Calculated properties

compound; symmetry; theory; result; experiment
calciotantite (CaTa4O11); -; r²SCAN + SOC; r2SCAN band gap with spin-orbit coupling 3.88 eV; band gap 4.4 eV (powder)
CsKNa2I4; P2/m; r²SCAN+rVV10 shifted to the HSE06 gap; "nb(589 nm) 1.82; real part of the refractive index at 589 nm with the electric field 4° off the a axis 1.83; refractive index at 589 nm nearly normal to the ab plane 1.84"; -